First-principles data

- orthorhombic Co3 Ga1 Mn2 in Cmmm, #65: r²SCAN maximum local moment m$_{max}$ 3.30 μB, saturation magnetic polarisation J$_{s}$ 0.00 T, spin polarization ratio at the Fermi energy (absolute value) 0.00 %, magnetic energy difference ΔE = E$_{other}$ − E$_{FM}$ (lowest-energy other order) -9 meV per magnetic atom
- monoclinic Ca5 Mn1 O6 in C2/m, #12: r²SCAN maximum local moment m$_{max}$ 4.30 μB, saturation magnetic polarisation J$_{s}$ 0.00 T, magnetic energy difference ΔE = E$_{other}$ − E$_{FM}$ (lowest-energy other order) -5 meV per magnetic atom
- orthorhombic Ge1 Mn5 Si2 in Cmcm, #63: r2SCAN+rVV10 maximum local moment m$_{max}$ 3.34 μB, saturation magnetic polarisation J$_{s}$ 1.60 T, spin polarization ratio at the Fermi energy (absolute value) 7 %, magnetic energy difference ΔE = E$_{other}$ − E$_{FM}$ (lowest-energy other order) 27 meV per magnetic atom
- triclinic Ag1 B7 Ga24 N32 in P1, #1: r2SCANh (remark: the magnetic order is undecided) maximum local moment m$_{max}$ 0.43 μB, saturation magnetic polarisation J$_{s}$ 0.04 T
- orthorhombic Fe1 Gd3 O6 in Cmc2$_{1}$, #36: r²SCAN (remark: the magnetic order is undecided) maximum local moment m$_{max}$ 6.86 μB, saturation magnetic polarisation J$_{s}$ 0.76 T, magnetic energy difference ΔE = E$_{other}$ − E$_{FM}$ (lowest-energy other order) -15 meV per magnetic atom
- tetragonal Al2 Ge1 U1 in P4/mmm, #123: r²SCAN maximum local moment m$_{max}$ 2.15 μB, saturation magnetic polarisation J$_{s}$ 0.00 T, spin polarization ratio at the Fermi energy (absolute value) 0.00 %, magnetic energy difference ΔE = E$_{other}$ − E$_{FM}$ (lowest-energy other order) -75 meV per magnetic atom
- monoclinic Co1 O6 Te1 Zn2 in C2/c, #15: r2SCAN+U maximum local moment m$_{max}$ 2.59 μB, saturation magnetic polarisation J$_{s}$ 0.00 T, magnetic energy difference ΔE = E$_{other}$ − E$_{FM}$ (lowest-energy other order) -3 meV per magnetic atom
- monoclinic Cl1 Se1 Ti1 in P2$_{1}$/m, #11: r2SCAN+rVV10 maximum local moment m$_{max}$ 0.71 μB, saturation magnetic polarisation J$_{s}$ 0.00 T, spin polarization ratio at the Fermi energy (absolute value) 0.00 %, magnetic energy difference ΔE = E$_{other}$ − E$_{FM}$ (lowest-energy other order) -24 meV per magnetic atom
- orthorhombic Ga3 Ni1 V12 in Pmmm, #47: r²SCAN (remark: the magnetic order is undecided) maximum local moment m$_{max}$ 0.84 μB, saturation magnetic polarisation J$_{s}$ 0.00 T, spin polarization ratio at the Fermi energy (absolute value) 0.00 %
- monoclinic Nb1 O8 V3 in P2/m, #10: r2SCAN+U (remark: the magnetic order is undecided) maximum local moment m$_{max}$ 1.41 μB, saturation magnetic polarisation J$_{s}$ 0.37 T, magnetic energy difference ΔE = E$_{other}$ − E$_{FM}$ (lowest-energy other order) 0.0 meV per magnetic atom
- hexagonal Hf1 Sn4 Ti6 in P6$_{3}$/mmc, #194: r²SCAN (remark: the magnetic order is undecided) maximum local moment m$_{max}$ 0.80 μB, saturation magnetic polarisation J$_{s}$ 0.03 T, spin polarization ratio at the Fermi energy (absolute value) 2 %, magnetic energy difference ΔE = E$_{other}$ − E$_{FM}$ (lowest-energy other order) -4 meV per magnetic atom
- orthorhombic Co1 Mn5 in Cmmm, #65: r²SCAN maximum local moment m$_{max}$ 3.72 μB, saturation magnetic polarisation J$_{s}$ 0.00 T, spin polarization ratio at the Fermi energy (absolute value) 0.00 %, magnetic energy difference ΔE = E$_{other}$ − E$_{FM}$ (lowest-energy other order) -212 meV per magnetic atom
- cubic Al24 As1 O48 Se3 Sr16 in F-43m, #216: r²SCAN (remark: the magnetic order is undecided) maximum local moment m$_{max}$ 0.56 μB, saturation magnetic polarisation J$_{s}$ 0.01 T, spin polarization ratio at the Fermi energy (absolute value) 100 %
- triclinic bismuth nickelate: r2SCAN+U maximum local moment m$_{max}$ 1.66 μB, saturation magnetic polarisation J$_{s}$ 0.00 T, magnetic energy difference ΔE = E$_{other}$ − E$_{FM}$ (lowest-energy other order) -57 meV per magnetic atom [lab value: ordered moment 1.76 μB (for Ni, 5 K, neutron powder diffraction)]
- monoclinic Br3 Gd1 I3 Li3 in Cm, #8: r2SCAN+rVV10 (remark: the magnetic order is undecided) maximum local moment m$_{max}$ 6.97 μB, saturation magnetic polarisation J$_{s}$ 0.28 T, magnetic energy difference ΔE = E$_{other}$ − E$_{FM}$ (lowest-energy other order) 0.0 meV per magnetic atom
- orthorhombic sodium iron phosphate (NaFePO$_{4}$) in Pnma, #62: r2SCAN+rVV10 maximum local moment m$_{max}$ 3.36 μB, saturation magnetic polarisation J$_{s}$ 0.00 T, magnetic energy difference ΔE = E$_{other}$ − E$_{FM}$ (lowest-energy other order) -5 meV per magnetic atom